Simulation summary

CaCu2Ge (P63/mmc) by PBEsol => density of states within about 0.4 eV of the Fermi level 0.364 states/eV per atom
SrAgP (P6$_3$/mmc, No. 194) by r2SCAN => lattice constant a 4.407 Å, lattice constant c 8.316 Å [experiment: a = 4.409, c = 8.23 Å (diffraction)]
VMo$_4$Ir$_5$ (P4/mmm, No. 123), (110) face, 5.8 Å thick film by PBEsol => density of states within about 0.2 eV of the Fermi level 1.161 states/eV per atom
BaRuP (P4/nmm, No. 129), (101) face, 3.7 Å thick film by MACE-MPA-0 (machine-learned potential) => surface energy 0.7 J/m²